Computed values

Formula  Symmetry  Case  Functional  Remark  Volume [Å³ per atom]  measured
Al1 As2 In3 Sb2  No. 25  -  DFT-LDA  -  29  -
F1 Mg6 N1 Si2  No. 225  (111) in-plane biaxial strain of +1.6%  BLYP  -  17  -
In4 Li1 Mg1 Sr6  No. 12  uniaxial strain ∥ [100]: -1%  HSE06 hybrid DFT  -  34  -
Mn1 Ni4 Pd3  No. 139  -  HISS  doubtful  14  -
Fe  Fm-3m  +0.5% uniaxial strain along [111]  EAM (force field)  -  12  unstrained Fe (Fm-3m): volume 11.58 Å³/atom (diffraction)
Tm2PdPtP2  P-4m2  -  GGA-PBEsol  -  20  -
Co1 Pd5 Si3  No. 119  -  BEEF-vdW  -  15  -
MgHf3N  Pm-3m  -  PET-OMat-S (machine-learned potential)  -  18  -
POI3  Pmn21  +1.5% uniaxial strain along [001]  PET-MAD-S 1.6+D3(BJ) (machine-learned potential)  -  37  -
Ga1 Mn1 Pd2  No. 225  pressure: 10 GPa  MACE-MPA-0 (machine-learned potential)  -  14  -
octafluoronaphthalene (C10F8)  -  pressure: 1 GPa  HSE06+D3  -  12  C10F8 (P21/c) at ambient pressure: volume 11.76 Å³/atom (100 K, diffraction)
WMoO6  P4/mmm  at 5 GPa  GGA-PBEsol  -  13  -